formula  symmetry  case  observed  functional  remark  result
IrV3O8 (iridium vanadium oxide)  C2/m  -  -  MACE-MPA-0 (machine-learned potential)  -  modulus of rigidity (Hill average) 81.23 GPa; Young's modulus (Voigt–Reuss–Hill average) 216.0 GPa; Poisson's ratio νH in the Hill approximation 0.329; speed of sound (longitudinal, polycrystalline) 7.180 km s⁻¹; aggregate shear-wave velocity VS 3.622 km s⁻¹; elastic Debye temperature θD 550.9 K
NiO (nickel oxide)  Fm-3m  +2% equibiaxial strain in (001)  -  rigid-ion Morse (force field)  not the ground state  ΔE vs. the undeformed cell 7.983 meV per atom; mean in-plane normal stress in the tension-positive convention 6.573 GPa
intermetallic FePt2Ni5  P4/mmm  -1.5% equibiaxial strain in (001)  -  DFT (PBEsol)  -  volume per atom 12 Å^3/atom
MoVSSe3  P3m1  -  -  rVV10  -  theoretical density 5.615 g/cm³; mean nearest-neighbor separation 2.505 Å; cell parameter a 3.330 Å; c-axis length 12.80 Å; avg. NN distance at the V site (6 neighbors) 2.516 Å
2H-AlAgO2  -  +1.5% equibiaxial strain in (0001), other strain components zero  -  r2SCAN meta-GGA  doubtful  mh* (harmonic average over directions) 2.224 m_0
BeTeO4  I-4  shear strain of +5.4% between the [100] and [001] directions  -  HSE06@PBE  -  calculated VBM–CBM gap 4.7 eV
SnNb3Se2S6  -  freestanding sheet, isotropic in-plane strain of +3%  -  DFT (PBE)  doubtful  mean density of states in a window of roughly ±0.2 eV centred on EF 0.374 states/eV per atom
Fe2MnPd3Ni2  Amm2  -  -  PET-OMat-S (machine-learned potential)  not the ground state  B0 157 GPa
Ga5PAs3Sb  Cm  -  -  GFN1-xTB (tight binding)  -  B0 58 GPa
monoclinic Cr3Te4  -  -1% equibiaxial strain in (010)  unstrained Cr3Te4 (C2/m): saturation moment per atom = 0.857 μB (approximate, printed per Cr atom)  DFT (PBE)  -  net magnetic moment μ 1.4 μB per atom
ScTaO4 (scandium tantalum oxide)  P-4m2  -  -  RPBE  -  calculated Eg^dir 3.019 eV
intermetallic AgAu2  Immm  -3% equibiaxial strain in (001)  -  DFT (PBEsol)  -  cell parameter a 2.768 Å; unit-cell parameter b 3.974 Å; c-axis length 9.035 Å; theoretical density 16.77 g/cm³; mean nearest-neighbor separation 2.768 Å; minimum first-shell coordination distance d_min of Au 2.768 Å
BiCu4As3S4  Pm  -0.8% equibiaxial strain in (001)  -  SevenNet-l3i5 (machine-learned potential)  -  ΔE vs. the undeformed cell 0.667 meV per atom; mean in-plane normal stress in the tension-positive convention -0.639 GPa
Pb2BiTaO6 (lead bismuth tantalum oxide)  R-3  -  -  mBJ  doubtful  mh* (harmonic average over directions) 0.658 m_0
ZrSSe  -  freestanding sheet, isotropic in-plane strain of -1.6%  -  GLLB-SC  -  calculated VBM–CBM gap 1.1 eV
A15 Cr3Ge  -  uniaxial [110] strain of -3%, laterally clamped  -  DFT (PBEsol)  -  mean nearest-neighbor separation 2.297 Å; minimum first-shell coordination distance d_min of Ge 2.470 Å; distance from germanium to the furthest atom in its first coordination sphere 2.523 Å
intermetallic MnFe2Ni9  P-3m1  +3% equibiaxial strain in (0001), other strain components zero  -  MEAM (force field)  -  ΔE vs. the undeformed cell 24.26 meV per atom; mean in-plane normal stress in the tension-positive convention 10.57 GPa
Ga2PAs  P-4m2  on the lattice of In2PAs  -  PET-OMAD-S (machine-learned potential)  without LO-TO splitting  maximum zone-center phonon frequency (no LO-TO splitting) 262 cm^-1
GeSi2N4  Pm  +1.6% uniaxial strain parallel to [001]  -  GFN1-xTB (tight binding)  -  mh* (harmonic average over directions) 2.059 m_0; ΔE vs. the undeformed cell 1.841 meV per atom; uniaxial stress (tension positive) 3.170 GPa
InGaO3 (indium gallium oxide)  R32  -2.25% equibiaxial strain in (10-10)  -  DFT (PBE)  -  ε(0) 15
Cu2ScAlO4 (copper scandium aluminum oxide)  P2/m  -  -  DFT (PBE)  -  volume per atom 12 Å^3/atom
TiSnS4 (titanium tin sulfide)  P-3m1  +2.4% equibiaxial strain in (0001), other strain components zero  -  PET-MAD-S 1.6+D3(BJ) (machine-learned potential)  -  lowest zone-center optical phonon frequency (negative if imaginary) 29.32 cm^-1
FeCu2GeSe4  I-42m  -  -  HSE06 hybrid DFT  -  net magnetic moment μ 0.0 μB per atom
rock-salt CdS  Fm-3m  -  CdS (F-43m): highest zone-centre phonon = 246 cm⁻¹ (film, 4.1 nm, 100 K, in situ resonant Raman)  WC  without LO-TO splitting  maximum zone-center phonon frequency (no LO-TO splitting) 145 cm^-1
CaFeSi2O6  C2/c  -2.25% uniaxial strain along [001]  unstrained CaFeSi2O6 (C2/c): volume = 11.25 Å³/atom (diffraction)  PET-OMat-S (machine-learned potential)  -  volume per atom 12 Å^3/atom
Mg2GeSiO6  R3  -2.4% equibiaxial strain in (0001)  -  r2SCAN+D3(BJ)  -  mh* (harmonic average over directions) 1.686 m_0
CuGe2ZrO5  P3m1  -  -  rev-vdW-DF2  -  theoretical density 4.710 g/cm³; mean nearest-neighbor separation 2.023 Å; cell parameter a 3.200 Å; c-axis length 15.11 Å; avg. NN distance at the Zr site (6 neighbors) 2.098 Å
ZrTlAlAs2 (zirconium thallium aluminum arsenide)  P-4m2  -  -  DFT (PBE)  -  volume per atom 28 Å^3/atom
Ba2TiPbO6 (barium titanium lead oxide)  Amm2  -1.5% uniaxial strain parallel to [100]  -  HSE06 hybrid DFT  -  calculated VBM–CBM gap 1.9 eV
hexagonal MoP  -  -2% equibiaxial strain in (0001)  unstrained MoP (P-6m2): volume = 14.35 Å³/atom (diffraction)  DFT (PBEsol)  -  volume per atom 14 Å^3/atom
MnSe (manganese selenide)  F-43m  alternating spin-up and spin-down (001) planes  MnSe (Fm-3m): density = 5.45 g/cm³  DFT-LDA  -  theoretical density 5.172 g/cm³; mean nearest-neighbor separation 2.409 Å
CaZn2Cu3  Cmmm  -3% uniaxial strain along [100]  -  r2SCAN meta-GGA  doubtful: the k-mesh, or the interpolation on it, may be too coarse  mean density of states in a window of roughly ±0.2 eV centred on EF 0.447 states/eV per atom